- Hf2ZrNbO8 (space group Pmm2, no. 25), under biaxial strain of -2.4% in the (010) plane: PBEsol+SOC (remark: doubtful) mean density of states in a window of roughly ±0.4 eV centred on E_F 0.244 states/eV per atom
- TaSi5C5Sn (space group P3): PBEsol mean density of states in a window of roughly ±0.4 eV centred on E_F 0.230 states/eV per atom
- AgCuAu2Sn2 (space group Cmcm, no. 63), under biaxial strain of -1.2% in the (001) plane: PBEsol mean density of states in a window of roughly ±0.4 eV centred on E_F 0.310 states/eV per atom, average in-plane normal stress (+ tensile, − compressive) -2.266 GPa
- Co (space group Fm-3m), spins ferromagnetic: LDA mean density of states in a window of roughly ±0.4 eV centred on E_F 1.305 states/eV per atom, spin polarisation in the vicinity of the Fermi level -37.76 %, maximum local spin moment 1.565 μB [experiment: Co (cubic close-packed (fcc), nanocrystalline, Fm-3m): ordered moment 1.8 μB (film, 21.6 nm, for Co, 300 K, SQUID magnetometry)]